DFT results

Tl2CoSiO4 (Pc)
functional: PBE+U
cell volume per atom: 16 Å³/atom

trigonal C6HfSi5 (#156)
functional: GGA-PBE
cell volume per atom: 11 Å³/atom

orthorhombic GeSiTaZr (#25), under an applied pressure of 16 GPa
functional: PET-OMAD-S (machine-learned potential)
cell volume per atom: 15 Å³/atom

SnGeSeTe (R3m), +3% uniaxial strain along [0001]
functional: GGA-PBE
cell volume per atom: 29 Å³/atom

orthorhombic CHf2N2Zr (#44)
functional: PET-OMAD-S (machine-learned potential)
cell volume per atom: 12 Å³/atom

As4Ga3AlN8 (P-4)
functional: GGA-PBE
cell volume per atom: 13 Å³/atom

HfTi2Nb2N5 (R3m), -1% uniaxial strain along [0001]
functional: GGA-PBE
cell volume per atom: 10 Å³/atom

wurtzite Si0.5Ge0.5 (#186)
functional: PET-MAD-S 1.6 (machine-learned potential)
cell volume per atom: 21 Å³/atom

monoclinic ordered Zr0.5Ti0.5O2 (#13), (010) in-plane biaxial strain of +2%
functional: GGA-PBE
cell volume per atom: 13 Å³/atom

rhombohedral TiZn (#166)
functional: PW91
cell volume per atom: 16 Å³/atom

orthorhombic CSn3 (#31)
functional: GGA-PBE
cell volume per atom: 26 Å³/atom

tetragonal CaCl2H2Rb2 (#123)
functional: PBE+D4
cell volume per atom: 30 Å³/atom

orthorhombic ordered GaP0.75As0.25 (#25)
functional: GFN1-xTB (tight binding)
cell volume per atom: 23 Å³/atom

orthorhombic Ru3TaTi2 (#65)
functional: GGA-PBEsol
cell volume per atom: 15 Å³/atom

rhombohedral As2GaSc (#166)
functional: GGA-PBEsol
cell volume per atom: 19 Å³/atom

orthorhombic AuCuNi4Sn2 (#38), -1% strain applied along the [100] axis
functional: GGA-PBEsol
cell volume per atom: 14 Å³/atom

orthorhombic EuSiZn (#71), (100) in-plane biaxial strain of +1.6%
functional: GGA-PBEsol
cell volume per atom: 21 Å³/atom
measured: unstrained EuSiZn (P63/mmc): volume 23.02 Å³/atom (diffraction)

NbC (P63/mmc)
functional: PET-OMat-S (machine-learned potential)
cell volume per atom: 13 Å³/atom
measured: NbC (Fm-3m): volume 11.16 Å³/atom (diffraction)

CoTiF6 (Fm-3m)
functional: GGA-PBEsol
remark: not the ground state
cell volume per atom: 14 Å³/atom

orthorhombic AgInO (#67)
functional: GGA-PBE
cell volume per atom: 21 Å³/atom

hexagonal Ti7V (#187)
functional: GFN1-xTB (tight binding)
cell volume per atom: 17 Å³/atom

cubic vanadium monocarbide, (001) in-plane biaxial strain of -1.6%
functional: GGA-PBEsol
cell volume per atom: 9 Å³/atom
measured: unstrained VC (Fm-3m): volume 9.14 Å³/atom (diffraction)

cubic CaFeH3 (#221)
functional: GGA-PBE
cell volume per atom: 9 Å³/atom

tetragonal CuPt4Ta2Ti3 (#99)
functional: MACE-MPA-0 (machine-learned potential)
cell volume per atom: 16 Å³/atom

orthorhombic Fe5Ni3 (#65), (100) in-plane biaxial strain of -1.2%
functional: SevenNet-l3i5 (machine-learned potential)
cell volume per atom: 11 Å³/atom

LuFe2 (Fd-3m)
functional: MACE-MPA-0 (machine-learned potential)
cell volume per atom: 15 Å³/atom

NaMgF3 (Pm-3m)
functional: GGA-PBEsol
cell volume per atom: 12 Å³/atom
measured: NaMgF3 (Pnma): volume 11.16 Å³/atom (75 K, diffraction)

orthorhombic perovskite calcium titanium oxide, (001) in-plane biaxial strain of +2%
functional: r²SCAN
cell volume per atom: 11 Å³/atom
measured: unstrained CaTiO3 (Pnma): volume 11.17 Å³/atom (diffraction)

orthorhombic Ge2HfO8Zr (#47)
functional: GGA-PBE
cell volume per atom: 12 Å³/atom

CuPt-ordered GaP0.5As0.5 (#160), +1.5% strain applied along the [11-20] axis
functional: GGA-PBEsol
cell volume per atom: 22 Å³/atom

trigonal iron ditelluride (FeTe2) (#164)
functional: rev-vdW-DF2
remark: not the ground state
cell volume per atom: 23 Å³/atom
measured: FeTe2 (Pnnm): volume 21.44 Å³/atom (diffraction)

monoclinic LiNaSe4V2 (#10), -0.75% strain applied along the [001] axis
functional: GGA-PBEsol
cell volume per atom: 19 Å³/atom